Computed values

With HSE, we obtain for HgCdO2 in Cm a magnetic moment of 0.0 μB per atom.
Calculations on Ti2Ta3C4F in P3m1 with r²SCAN+rVV10 yield a volume of 11 Å³ per atom.
Calculations on CsRbHgCl4 in Ama2 with HSE yield a calculated band gap of 4.4 eV.
Calculations on PbSb2Te4 in R-3m with rev-vdW-DF2 yield a volume of 33 Å³ per atom.
With r²SCAN, we obtain for CaRu2Ga2 in I4/mmm a largest atomic moment of 0.96 μB, a magnetisation of 0.00 T, a size of the spin polarisation at Fermi level of 0.0 % and a lead of parallel spins over the best other order of -2 meV per magnetic atom.
Calculations on indium monosulfide in Pnnm with HSE06, on the structure from r²SCAN, of the electrons alone, at long wavelengths yield a refractive index in HSE06 of 2.735 and a birefringence in HSE06 of 0.425.
With r²SCAN+U, we obtain for FeO in P2 a largest atomic moment of 3.40 μB, a magnetisation of 0.00 T and a lead of parallel spins over the best other order of -45.2 meV per magnetic atom. In the lab, FeO (Fm-3m) shows an ordered moment of 4.03 μB (for Fe, for the composition Fe₀.₉₉O, at 8 K, by neutron diffraction, on a powder).
With r²SCAN, we obtain for Sr2AlPaO6 in I4/m a formation energy of -3.5 eV per atom.
With r²SCAN, we obtain for NaFe2O4 in P-1 a magnetic moment of 0.0 μB per atom.
With r²SCAN+U, we obtain for NiTeO3 in Pnma a largest altermagnetic splitting of 0.12 eV and a lead of the best altermagnetic order over the best other of 3.0 meV per magnetic atom.
Calculations on ZnScGaO4 in R3m with HSE yield a magnetic moment of 0.0 μB per atom.
With HSE, we obtain for copper tungsten sulfide in I-42m a formation energy of -0.5 eV per atom.
Calculations on Cs2LaInCl6 in Fm-3m with HSE yield a calculated band gap of 4.0 eV.
Calculations on MnCrTe2I in Pnma with HSE yield a band gap by HSE06 of 0.51 eV.
Calculations on chalcopyrite copper gallium sulfide in I-42d with GGA-PBE yield a density of 4.27 g/cm³, an energy above competing phases of -111 meV/atom and a cohesive energy of 3.65 eV/atom. Experimentally, CuGaS2 (I-42d) has a density of 4.369 g/cm³ (single crystal).
Calculations on LiBiCuO4 in Imma with r²SCAN yield a formation energy of -1.1 eV per atom.
With r²SCAN, we obtain for Mg3CrSe4 in Pm-3m a largest atomic moment of 3.72 μB, a magnetisation of 0.29 T, a size of the spin polarisation at Fermi level of 100 % and a lead of parallel spins over the best other order of 100 meV per magnetic atom.
Calculations on FeCo3 in Fm-3m (transition: Curie) with r²SCAN linear response, mean field yield a mean-field Curie temperature by linear response of 2765 K.
Calculations on PuOF2 in P63/mmc with r²SCAN+rVV10 yield a magnetic moment of 1.0 μB per atom.
Calculations on LuAuSi in P-6m2 with r²SCAN yield a shear modulus of 71 GPa and a Young's modulus of 176 GPa.
Calculations on CsAgH2 in R-3c with r²SCAN yield an electronic permittivity by r2SCAN of 3.48.
With r²SCAN, we obtain for K2BaTa2O7 in I4/mmm a volume of 15 Å³ per atom.
Calculations on Cs2Nb3Tc3S6 in Pm with r²SCAN+rVV10 yield a magnetic moment of 0.0 μB per atom.
Calculations on LiB2N2 in Immm with r²SCAN yield a volume of 10 Å³ per atom.